First-principles data

α-HgI2 in P42/nmc was studied in DFT-LDA, where its volume equals 37.5 Å3/atom. Experimentally, it has a volume of 39.46 Å³/atom (diffraction).

InLiCs2Cl6 in #123 was studied in MACE-MPA-0 (machine-learned potential) (remark: doubtful: it relaxed to a cell whose proportions differ from the given one's by over 8%), where its volume equals 32.1 Å3/atom. In the lab, InLiCs2Cl6 (R-3m) shows a volume of 28.02 Å³/atom (diffraction).

Within DFT (r2SCAN), CdSnO3 in C2/m is found to have a volume of 13.4 Å3/atom.

Na3CaYSe4 in P-43m was studied in SevenNet-l3i5 (machine-learned potential), where its volume equals 31.5 Å3/atom.

SnHfS4 in #166 was studied in SevenNet-0 (machine-learned potential), where its volume equals 21.1 Å3/atom.

Within PET-MAD-S 1.6+D3(BJ) (machine-learned potential), Mo2W2SSe7 in #156 is found to have a volume of 20.3 Å3/atom.

Within BLYP, ordered Hf0.5Zr0.5O2 in #115 is found to have a volume of 11.9 Å3/atom.

Within PET-OMat-S+D3(BJ) (machine-learned potential), Ga4TeSe2S in #156 is found to have a volume of 25.1 Å3/atom.

InCuAl2O4 in P-6m2 was studied in MACE-MPA-0 (machine-learned potential), where its volume equals 11.4 Å3/atom.

Within r²SCAN+D3(BJ), ordered Rb0.5Na0.5F in #166 is found to have a volume of 16.4 Å3/atom.

Within DFT (PBE), Cd3PAs in Cmme is found to have a volume of 25.8 Å3/atom.

L12 InAg3 was studied in DFT (PBE), where its volume equals 18.9 Å3/atom. Experiment gives it a volume of 17.79 Å³/atom (diffraction).